PBEsol run on Ca₃Mn₂CoRu₃Sb₆ [F222, orthorhombic] (remark: doubtful) finished: net moment = 0.32 μB/atom
PBEsol+DMFT run on Ti2AlN [P63/mmc] finished: calculated band gap = 0.00 eV; vs observed: band gap = 0 eV (MAX phase, a metal, no gap)
r2SCAN run on HfTiGe₂O₈ [I4̄, tetragonal], -1.6% biaxial strain in the (001) plane finished: median energy of the optical transitions = 8.227 eV, energy relative to the unstrained cell = 8.692 meV/atom, mean in-plane stress, positive in tension = -8.615 GPa
LDA run on TiO2 [I41/amd] finished: volume = 23.6 Å³/atom; vs observed: TiO2 (P42/mnm): volume = 10.41 Å³/atom (diffraction)
PBEsol run on Ta₂Co₃NiSi₄ [P4̄m2, tetragonal] (remark: without LO-TO splitting) finished: top optical phonon = 572 cm-1
PBEsol run on hexagonal tungsten carbide [P6̄m2, hexagonal], +1.2% uniaxial strain along [1-100] finished: calculated band gap = 0.00 eV; vs observed: unstrained WC (P-6m2): band gap = 0 eV (a metal, no gap)
HSE06 run on Pd₄AgGa [Cmmm, orthorhombic] finished: density of states within about 0.2 eV of the Fermi level = 0.273 states/eV per atom, shear modulus (Hill average) = 36.93 GPa, Young's modulus (Hill average) = 102.4 GPa, Poisson's ratio (Hill average) = 0.387, longitudinal speed of sound in a polycrystal = 4.264 km/s, transverse speed of sound in a polycrystal = 1.834 km/s
r2SCAN run on Hf2TaNiSi4 [Pmm2] finished: density = 9.510 g/cm³, mean distance to the nearest neighbour = 2.477 Å, lattice constant a = 3.770 Å, lattice constant b = 6.809 Å, lattice constant c = 4.822 Å, mean distance from the Ta site to its 12 nearest neighbours = 2.811 Å